Ni4FeZr (F-43m); r²SCAN; largest site-resolved magnetic moment 3.24 μB; volume magnetization μ0M 0.65 T; abs((N_↑ − N_↓)/(N_↑ + N_↓)) at EF 32 %; lowest energy among non-FM spin configurations, referenced to FM 133.4 meV per magnetic atom
Cr2K2NF5 (P4/mmm); r2SCAN+U; largest site-resolved magnetic moment 2.02 μB; volume magnetization μ0M 0.00 T; lowest energy among non-FM spin configurations, referenced to FM -59 meV per magnetic atom
CoMnSi2N4 (I-4); r²SCAN; largest site-resolved magnetic moment 3.73 μB; volume magnetization μ0M 0.28 T; lowest energy among non-FM spin configurations, referenced to FM -302 meV per magnetic atom
VP2O7 (C2); r2SCAN+U; largest site-resolved magnetic moment 0.82 μB; volume magnetization μ0M 0.10 T; lowest energy among non-FM spin configurations, referenced to FM 1 meV per magnetic atom
Al3FeSc3Si2 (P-62m); r²SCAN; largest site-resolved magnetic moment 1.67 μB; volume magnetization μ0M 0.00 T; abs((N_↑ − N_↓)/(N_↑ + N_↓)) at EF 0.0 %; lowest energy among non-FM spin configurations, referenced to FM -72 meV per magnetic atom
MnCuCsF6 (C2/c); r²SCAN (remark: the magnetic order is undecided); largest site-resolved magnetic moment 3.19 μB; volume magnetization μ0M 0.00 T; lowest energy among non-FM spin configurations, referenced to FM -42 meV per magnetic atom
Ni2Co2CeSi (Cmmm); r²SCAN; largest site-resolved magnetic moment 1.02 μB; volume magnetization μ0M 0.00 T; abs((N_↑ − N_↓)/(N_↑ + N_↓)) at EF 0.0 %; lowest energy among non-FM spin configurations, referenced to FM -6 meV per magnetic atom
CuNiO(SO4) (P-1); r2SCAN+U; largest site-resolved magnetic moment 1.69 μB; volume magnetization μ0M 0.12 T
CrSrO2 (Amm2); r²SCAN; largest site-resolved magnetic moment 2.76 μB; volume magnetization μ0M 0.00 T; lowest energy among non-FM spin configurations, referenced to FM -282 meV per magnetic atom
EuCaF4 (I41/amd); r²SCAN; largest site-resolved magnetic moment 6.77 μB; volume magnetization μ0M 0.92 T; lowest energy among non-FM spin configurations, referenced to FM 1 meV per magnetic atom
Mg2Mn4Fe5Ge9 (Cmm2); r²SCAN; largest site-resolved magnetic moment 2.84 μB; volume magnetization μ0M 0.24 T; abs((N_↑ − N_↓)/(N_↑ + N_↓)) at EF 33 %; lowest energy among non-FM spin configurations, referenced to FM -26 meV per magnetic atom
GaMn3As (P4/nmm); GGA-PBE; largest site-resolved magnetic moment 3.37 μB; volume magnetization μ0M 0.15 T; abs((N_↑ − N_↓)/(N_↑ + N_↓)) at EF 28 %; lowest energy among non-FM spin configurations, referenced to FM -46 meV per magnetic atom
MnCs2O2 (I4/mmm); HSE; largest site-resolved magnetic moment 3.46 μB; volume magnetization μ0M 0.00 T
Sr2CmTaO6 (P21/c); r²SCAN (remark: the magnetic order is undecided); largest site-resolved magnetic moment 6.34 μB; volume magnetization μ0M 0.00 T; lowest energy among non-FM spin configurations, referenced to FM 0.0 meV per magnetic atom
NiCsO2 (Cmce); r2SCAN+U; largest site-resolved magnetic moment 1.78 μB; volume magnetization μ0M 0.00 T; lowest energy among non-FM spin configurations, referenced to FM -139 meV per magnetic atom
MnLiO2 (I-42d); r²SCAN; largest site-resolved magnetic moment 3.04 μB; volume magnetization μ0M 0.00 T; lowest energy among non-FM spin configurations, referenced to FM -86 meV per magnetic atom; vs lab value: MnLiO2 (Pmmn): ordered moment 3.69 μB (for Mn, at 11 K, by neutron diffraction, on a powder)